DFT results

Compound & Space group & System & lab value & Method & Remark & Result \\
\hline
Th5NiBi3 intermetallic & P63/mcm, no. 193 & - & - & DFT-r2SCAN & - & crystallographic density Dx 11.68 g/cc; signed distance to the hull of all other phases (positive above) -22 meV atom⁻¹; E_coh per atom 5.19 eV/atom; D(EF) 0.93 per eV per atom \\
AgGe3S8F48 & C2/m & - & - & r2SCAN+rVV10 & the magnetic order is undecided & largest local moment 0.33 Bohr magnetons; saturation magnetisation μ_0M_s 0.01 T; ferromagnetic stabilization energy relative to the lowest competing magnetic order 0.0 meV per magnetic atom \\
titanium chromium arsenide (TiCrAs) & P-62m, no. 189 & spin polarisation off & - & DFT-r2SCAN & - & theoretical VBM–CBM gap 0.00 eV \\
η6-Cu5Sn4 & - & - & - & DFT-r2SCAN & - & heat of formation 0.03 eV/atom \\
lutetium indium nitride (Lu3InN2) & P63/mmc, no. 194 & - & - & DFT-HSE06 & - & theoretical VBM–CBM gap 0.00 eV \\
ordered BeGeAs1.5P0.5 & C2, no. 5 & Sb(Be) center & - & a hydrogen-like model (on r2SCAN's band mass) & a hydrogen-like estimate & HSE06 donor ionization energy 0.04 eV \\
Na3Ni2SbO6 & C2/m & - & - & DFT-r2SCAN & - & surface oxygen vacancy formation energy 2.91 eV \\
CdGaSbTe & Pmn21, no. 31 & - & - & a fit to the RPA's screening (on r2SCAN's bands) & - & inverse screening length 1.13 Å⁻¹ \\
Ca6AuIn2 intermetallic & P42/mnm, no. 136 & - & - & DFT-r2SCAN & - & net magnetization 0.00 μB/atom \\
Rb2LiMoCl6 & Fm-3m & - & - & r2SCAN+U+rVV10 & - & crystallographic density Dx 3.25 g/cc; signed distance to the hull of all other phases (positive above) -20 meV atom⁻¹ \\
ZrGeO4 & I41/amd, no. 141 & - & ZrGeO4 (I41/a): volume = 10.41 Å³/atom (diffraction) & DFT-HSE06 & - & mean atomic volume 11.7 Å^3/atom \\
ordered Mg2.5Zn0.5N2 & Pmmn, no. 59 & Cl(i) center & - & r2SCAN, against HSE06's band edges & - & defect donor level below the conduction band edge 0.75 eV; trap depth of the deepest defect level, relative to the nearest band edge 0.75 eV \\
Ag16ScB15Se32 (100) surface & I-4, no. 82 & - & - & DFT-r2SCAN & - & surface formation energy 0.60 J/m^2 \\
ordered Hg0.5Zn0.5Se & P-4m2, no. 115 & - & - & r2SCAN+rVV10 & - & B0 60 GPa \\
bismuth indium niobium oxide (Bi2InNbO7) & Imma, no. 74 & - & - & DFT-r2SCAN & - & mean atomic volume 13.8 Å^3/atom \\
calcium manganese fluoride (CaMnF5) & C2/c, no. 15 & - & - & r2SCAN+U & - & theoretical VBM–CBM gap 2.05 eV \\
ReCo7Pd24 intermetallic & Pm-3m, no. 221 & - & - & DFT-r2SCAN & - & heat of formation 0.01 eV/atom \\
LaCd3As3 & P63/mmc & no spin & - & DFT-r2SCAN & - & crystallographic density Dx 6.29 g/cc; E_coh per atom 2.93 eV/atom \\
niobium iridium germanide (NbIrGe) & Pnma, no. 62 & - & - & DFT (LDA) & - & crystallographic density Dx 13.13 g/cc; signed distance to the hull of all other phases (positive above) 35 meV atom⁻¹; D(EF) 0.23 per eV per atom \\
Zr3Te2 & I4/mmm & (001) surface & - & DFT-r2SCAN & - & electron work function 4.17 eV \\
lanthanum gallium bromide (La3GaBr3) & Pm-3m, no. 221 & - & - & r2SCAN+rVV10 & - & B0 49 GPa \\
Ta2V2C3 & C2/m & - & - & revTPSS & - & net magnetization 0.00 μB/atom \\
hafnium technetium antimonide (HfTc2Sb) & Fm-3m, no. 225 & (311) surface plane & - & r2SCAN+rVV10 & - & surface formation energy 2.23 J/m^2 \\
praseodymium nickel germanide (PrNiGe2) & Cmcm, no. 63 & - & - & DFT-r2SCAN & - & B0 104 GPa \\
Hf4PdAu intermetallic & P4/mmm, no. 123 & - & - & DFT-r2SCAN & - & surface energy of the most stable facet and termination 1.57 J/m^2; work function Φ for the most stable facet and termination 4.61 eV \\
ruarsite (RuAsS) & P21/c & neutral S vacancy, S-rich & - & DFT-r2SCAN & - & E_form 4.27 eV \\
ZnAlPS & R3m & - & - & DFT-HSE06 & - & theoretical Eg^dir 3.12 eV \\
inverse spinel NiFe2O4 & Imma & - & NiFe2O4 (inverse spinel, Fd-3m): ordered moment = 4.86 μB (for Fe, tetrahedral A site, neutron diffraction); NiFe2O4 (spinel, Fd-3m): saturation magnetisation = 0.34 T (saturation) & DFT-HSE06 & - & largest local moment 4.00 Bohr magnetons; saturation magnetisation μ_0M_s 0.32 T; ferromagnetic stabilization energy relative to the lowest competing magnetic order -197 meV per magnetic atom \\
La4Pb2Bi intermetallic & I-42d, no. 122 & (211) surface plane & - & r2SCAN+rVV10 & - & surface formation energy 0.99 J/m^2 \\
Nowotny–Juza LiZnP & - & - & volume = 16.08 Å³/atom (diffraction) & r2SCANh & - & mean atomic volume 15.5 Å^3/atom \\
Pt6Cu5In intermetallic & P2/m, no. 10 & - & - & DFT-r2SCAN & - & crystallographic density Dx 15.71 g/cc; signed distance to the hull of all other phases (positive above) 19 meV atom⁻¹; E_coh per atom 4.91 eV/atom; D(EF) 0.41 per eV per atom \\
Y2PS (10-14) surface & R-3m, no. 166 & - & - & DFT-r2SCAN & - & surface formation energy 0.78 J/m^2 \\